DFT results

[MACE-MPA-0 (machine-learned potential)] Ba2As (space group Fm-3m): volume = 41.0 Å³/atom [measured: Ba2As (I4/mmm): volume 38.07 Å³/atom (diffraction)]